Crystal  Symmetry  System  Theory  Remark  Result  lab value
SrScCuTe3  Cmcm  (110) surface, 8.0 Å film  r²SCAN+rVV10  -  calculated lowest direct band-gap energy E_dir 1.487 eV  -
MgZnSi2O6  No. 15  (0 0 1) slab, d_slab = 5.0 Å  r²SCAN+D3(BJ)  -  calculated lowest direct band-gap energy E_dir 3.646 eV  -
Ca2ZnO3  Cmc21  (110) surface, 11.2 Å film  HSE12s  doubtful: the cells may differ in a second way, such as a distortion that only some of them made, so their differences needn't come from the stated change  calculated lowest direct band-gap energy E_dir 3.238 eV  -
Hf5S7Se3  Cm  sheet, 2 layers  HSE06+D3(BJ)  -  calculated lowest direct band-gap energy E_dir 1.753 eV; harmonic mean of the directional hole effective masses 0.251 m0  -
K2TlBr3  Immm  (010) surface, 6.5 Å film  HSE  -  calculated lowest direct band-gap energy E_dir 4.957 eV  -
CsYbS2  No. 166  (11-20) slab, d_slab = 5.9 Å  HSE12s  4f levels left out  calculated lowest direct band-gap energy E_dir 2.744 eV  -
MgHg2Zn2Se5  No. 119  (1 0 0) slab, d_slab = 6.2 Å  HISS  -  calculated lowest direct band-gap energy E_dir 2.328 eV  -
MgAg2GeO4  No. 82  (1 0 0) slab, d_slab = 12.5 Å  TM  -  calculated lowest direct band-gap energy E_dir 0.559 eV  -
ScPdP  No. 62  (0 0 1) slab, d_slab = 3.7 Å  TASK  -  calculated lowest direct band-gap energy E_dir 0.394 eV  -
YScIn2N4  P21/m  (010) surface, 6.6 Å film  HSE  -  calculated lowest direct band-gap energy E_dir 1.205 eV  -
La3ScO6  No. 38  (0 1 0) slab, d_slab = 14.0 Å  HSE12s+SOC  doubtful: the cell's symmetry or starting geometry may have kept it from a lower structure  calculated lowest direct band-gap energy E_dir 3.894 eV  -
SrCa2Te3  No. 164  -  HSE  -  calculated lowest direct band-gap energy E_dir 3.366 eV  -
CuFe2S3  No. 62  (0 1 0) slab, d_slab = 4.8 Å  HISS  doubtful  calculated lowest direct band-gap energy E_dir 0.643 eV  -
In2Ga3As3Sb2  No. 44  (1 0 0) slab, d_slab = 8.5 Å  HSE  -  calculated lowest direct band-gap energy E_dir 1.384 eV  -
BeHgS2  No. 31  -  HISS  -  calculated lowest direct band-gap energy E_dir 2.542 eV  -
Sr2TeBr2  No. 164  (11-20) slab, d_slab = 7.1 Å  HSE  -  calculated lowest direct band-gap energy E_dir 3.072 eV  -
wurtsalt ZnZrN2  -  (11-20) slab, d_slab = 9.8 Å  SCAN+rVV10  -  calculated lowest direct band-gap energy E_dir 2.629 eV  -
Na3ScBr6  P-31c  (0001) surface, 6.5 Å film  HSE12  -  calculated lowest direct band-gap energy E_dir 5.472 eV  -
AgAuCl4  No. 15  atomically thin sheet, thickness of 2 layers  HSE06+D3  -  calculated lowest direct band-gap energy E_dir 2.293 eV  -
In3Ga2P4Sb  Cm  -  HISS  -  calculated lowest direct band-gap energy E_dir 1.424 eV; harmonic mean of the directional hole effective masses 0.198 m0  -
Al4N2PAs  P3m1  (11-20) surface, 8.8 Å film  HSE  -  calculated lowest direct band-gap energy E_dir 1.841 eV  -
ZrP2O7  No. 58  -  HSE03  -  calculated lowest direct band-gap energy E_dir 5.780 eV  -
SnGeS3  No. 14  atomically thin sheet, layer number N = 1  sX-LDA  -  calculated lowest direct band-gap energy E_dir 2.321 eV  bulk SnGeS3 (P21/c): band gap = 2.23 eV
In3AlN3P  No. 156  (11-20) slab, d_slab = 8.9 Å  HSE12  -  calculated lowest direct band-gap energy E_dir 1.022 eV  -